Simulation summary

orthorhombic CaGd$_2$O$_4$ (#62) by r²SCAN (on a learned potential's structures, which DFT didn't relax again where its forces were small, with any size correction from that potential's own relaxations) (remark: here with no correction for the supercell's size) => copper interstitial migration energy along the most favorable pathway 0.787 eV
Bi3AsTe3 (P21/m) by evGW0 from r²SCAN => E$_g$^dir (evGW₀) 0.58 eV
monoclinic Li$_3$Zn$_2$SbO$_6$ (#12) by r²SCAN+U, scaled to measurement => r²SCAN+U emission energy E$_{em}$ of Mn²⁺ 1.53 eV
rhombohedral Y$_2$Co$_{15}$Ga$_2$ (#166), (10$\bar{1}$0) slab by DFT (r2SCAN) => workfunction 4.05 eV
FeB-type titanium monosilicide (#62) by DFT (LDA) => shear modulus of elasticity 110 GPa, modulus of elasticity in tension 270 GPa [experiment: Young's modulus 214.84 GPa]
YZnPO (R-3m) by r²SCAN+rVV10 => calculated density 5.13 g/cc, energy above the lowest-energy combination of other phases -47 meV atom⁻¹, cohesive energy of the solid 5.21 eV atom⁻¹
monoclinic ordered Mg$_{0.5}$Cd$_{0.25}$Zn$_{0.25}$Te$_{0.0625}$S$_{0.9375}$ (#8) by r²SCANh => mean atomic volume 22.9 Å³ per atom
Y3In5 (Cmcm) by DFT (r2SCAN) => shear modulus of elasticity 28 GPa, modulus of elasticity in tension 73 GPa
orthorhombic WFeP (#62) by hybrid DFT (HSE06) => calculated energy band gap 0.00 eV
orthorhombic ScRuB$_2$ (#62), (210) slab by DFT (r2SCAN) => workfunction 4.46 eV
Ta2Mo (I4/mmm), (102) surface by DFT (r2SCAN) => workfunction 4.34 eV
hexagonal AlB$_2$ (aluminum diboride) (#191) by r²SCAN+rVV10 => shear modulus of elasticity 127 GPa, modulus of elasticity in tension 312 GPa [experiment: Young's modulus 500 GPa (platelet)]
monoclinic P$_4$S$_5$ (tetraphosphorus pentasulfide) (#11), (34$\bar{2}$) slab by r²SCAN+rVV10 => surface formation energy 0.18 J/m²
CoZr6Cl15 (Im-3m), neutral Cl vacancy by r²SCAN+rVV10 => net moment change per monovacancy (ΔM$_{vac}$) 0.00 μB
monoclinic La$_{24}$HfTi$_{11}$O$_{60}$ (#6) by DFT (r2SCAN) => E$_{form}$ -3.69 eV atom⁻¹
monoclinic Ba$_2$SrWO$_6$ (#12) by DD-r²SCANH with spin-orbit coupling => calculated energy band gap 5.29 eV
inverse Heusler Mn$_2$RuSi by DFT (r2SCAN) => minimum anti-site pair energy -0.12 eV
beta-Gd$_2$B$_4$O$_9$ by an estimate of Ce³⁺'s light (PBEsol ΔSCF and a learned potential's force constants) => estimated Ce³⁺ Stokes shift 0.30 eV, estimated PL linewidth of each Ce(III) doublet component at room temperature 226 meV
tetragonal La$_5$AsS$_4$ (#139) by DFT (PBEsol) => bulk elastic modulus 85 GPa
Cd5Te4S (I-4) by r²SCAN+rVV10 => shear modulus of elasticity 14 GPa, modulus of elasticity in tension 38 GPa
hexagonal CaZnOS (calcium zinc oxysulfide) (#186) by DFT (r2SCAN) (remark: no self-trapped carrier was found) => energy gain upon hole self-trapping 0.00 eV
orthorhombic ordered Hg$_{0.25}$Zn$_{0.75}$S (#31) by G0W0@r²SCAN => calculated G₀W₀ quasiparticle band gap 2.70 eV
CaGd4O7 (P-1) by DFT (r2SCAN) (remark: the magnetic order is undecided) => maximum local moment m$_{max}$ 6.86 μB, spontaneous magnetization 0.23 T, energetic preference for ferromagnetism over the lowest-lying alternative ordering -4 meV per magnetic atom
C2H6P2S6 (P21/c) by G0W0@r²SCAN => calculated smallest direct gap from G0W0 with spin-orbit coupling 3.76 eV, smallest vertical gap minus band gap by single-shot GW including spin-orbit effects 0.02 eV
orthorhombic TlF (thallium fluoride) (#57) by hybrid DFT (HSE06) => calculated energy band gap 3.58 eV
Ruddlesden-Popper barium orthostannate (#139) by hybrid DFT (HSE06) => calculated energy band gap 4.44 eV
Wadsley–Roth Nb$_9$VO$_{25}$, bismuth incorporated on the vanadium sublattice (Bi$_{\mathrm{V}}$) by the study of a defect (r²SCAN, against HSE06's band edges) => defect formation enthalpy at mid-gap E$_F$ under the growth conditions most favourable to the defect 3.13 eV
Ti3MnB4 (Pmmm), (010) surface, slab: large by RPBE => DFT-RPBE adsorption energy E$_{ads}$ of H -1.159 eV
monoclinic BiInTe (#11), neutral tellurium vacancy (V$_{\mathrm{Te}}$), in the tellurium-rich limit by r²SCAN+rVV10 => defect formation enthalpy ΔH$_f$ 2.15 eV
orthorhombic BaY$_2$O$_4$ (barium yttrium oxide) (#62) by r²SCAN, at 300 K with vibrations => equilibrium volume at room temperature (r2SCAN + phonons) 15.76 Å³ per atom
AgBiI4 (Imma), (110) surface, atoms: as cut, against: InP by band alignment in G0W0 (on r²SCAN's bands) => conduction-band discontinuity ΔE$_C$ with respect to InP (one-shot GW) 0.21 eV, G0W0 hole injection barrier from InP 0.56 eV, lower of the electron and hole barriers from InP (G0W0) 0.21 eV
L10 FePt (P4/mmm) by DFT (r2SCAN) => maximum local moment m$_{max}$ 3.29 μB, spontaneous magnetization 1.49 T, unsigned degree of spin polarisation at E$_F$ 56 %, energetic preference for ferromagnetism over the lowest-lying alternative ordering 24 meV per magnetic atom [experiment: ordered moment 2.8 μB (for Fe, by neutron diffraction, on a bulk sample), net moment 1.7 μB/atom]